Calculated properties

CoCu15 (P-6m2); DFT (r2SCAN); volume 11.5 Å³ per atom
tetragonal Pd8Hf (I4/mmm), +1% uniaxial deformation along [001]; GFN1-xTB (tight binding); volume 16.7 Å³ per atom
NaTiS2 (P-3m1); PET-OMat-S (machine-learned potential); volume 18.5 Å³ per atom; vs lab value: NaTiS2 (R-3m): volume 17.87 Å³/atom (diffraction)
Ag5S2Cl (C2/m); hybrid DFT (HSE06); volume 21.5 Å³ per atom
hexagonal Al3Ru (P6_3/mmc); DFT (PBEsol); volume 15.2 Å³ per atom
trigonal GaFeRbF6 (P312); DFT (PBEsol); volume 16.6 Å³ per atom
tetragonal BiLa (P4/mmm), under 1.5 GPa; DFT (PBEsol); volume 30.2 Å³ per atom
orthorhombic Sn3RhCa4 (Pmm2); SevenNet-l3i5 (machine-learned potential); volume 29.0 Å³ per atom
monoclinic C6H8As2 (P2_1/c); r²SCAN+D3(BJ); volume 10.6 Å³ per atom
SrCaTe4 (P4/nbm), +1.6% uniaxial strain along [110]; DFT (r2SCAN); volume 33.8 Å³ per atom
MnFe14Si (Cmmm); PET-OMat-S (machine-learned potential); volume 11.3 Å³ per atom
tetragonal Sn2ZnBeAs4 (I-4); PET-MAD-S 1.6 (machine-learned potential); volume 23.8 Å³ per atom
trigonal PtSnZrSe6 (P3m1); r²SCAN+D3(BJ); volume 24.3 Å³ per atom
trigonal MgCd5Se4Te2 (P3m1); DFT (r2SCAN); volume 30.5 Å³ per atom
monoclinic Ge5S7 (C2/m); MACE-MPA-0 (machine-learned potential); volume 22.1 Å³ per atom
tetragonal NiPtCo5Fe7 (P4mm); PET-OMat-S (machine-learned potential); volume 11.8 Å³ per atom